Computed values

Hf3SeTe5 (P3m1) | r2SCAN+D3(BJ) | density of states within about 0.2 eV of the Fermi level 0.168 states/eV per atom
LuNiSi (I41md), in the unit cell of CeNiSi | LDA+U | density of states within about 0.2 eV of the Fermi level 0.684 states/eV per atom
Nb8Pt (Fmmm) | LDA | density of states within about 0.2 eV of the Fermi level 0.819 states/eV per atom
L21 TiCo2Sn, +3% (110) biaxial strain | LDA | density of states within about 0.2 eV of the Fermi level 0.903 states/eV per atom | mean Fermi velocity 1.886 10⁵ m/s | spin polarisation near the Fermi level -14.57 % | largest spin moment on one atom 0.752 μB [experimental value: unstrained TiCo2Sn (Fm-3m): ordered moment 1.03 μB (for Co, Moment per Co)]
L12 NbIr3 | PBEsol+D3(BJ) | density of states within about 0.2 eV of the Fermi level 0.381 states/eV per atom | mean Fermi velocity 6.293 10⁵ m/s | shear modulus (Hill average) 238.7 GPa | Young's modulus (Hill average) 589.1 GPa | elastic constant C11 603.2 GPa | elastic constant C12 252.3 GPa
AgCuSe6 (C2/m), (100) biaxial strain, ε∥ = +2%, ε⊥ = 0 | vdW-DF2 | density of states within about 0.2 eV of the Fermi level 0.354 states/eV per atom
Ca5PdCd4 (P4/mmm) | OFR2 (remark: doubtful: the k-mesh, or the interpolation on it, may be too coarse) | density of states within about 0.2 eV of the Fermi level 0.683 states/eV per atom
WPtS3Se (P3m1) | rVV10 | density of states within about 0.2 eV of the Fermi level 0.182 states/eV per atom | shear modulus (Hill average) 30.26 GPa | Young's modulus (Hill average) 75.46 GPa | elastic constant C11 155.3 GPa | elastic constant C12 38.86 GPa | elastic constant C13 25.90 GPa
La3Cu2Sn4 (C2/m), +1% biaxial strain in the (100) plane | LDA | density of states within about 0.2 eV of the Fermi level 0.423 states/eV per atom
CrNi6Pb (P4/mmm) | PBEsol+SOC | density of states within about 0.2 eV of the Fermi level 0.960 states/eV per atom | largest spin moment on one atom 1.680 μB | largest orbital moment on one atom, in size 0.019 μB
CaZrPI (R3m), in the unit cell of SrZrPI | r2SCAN (remark: doubtful: the average over energy may be far from the value at the Fermi level itself, and can even change the other way) | density of states within about 0.2 eV of the Fermi level 0.454 states/eV per atom
LaZrAgN (Cmcm), +1% (100) biaxial strain | vdW-DF-C09 | density of states within about 0.2 eV of the Fermi level 0.630 states/eV per atom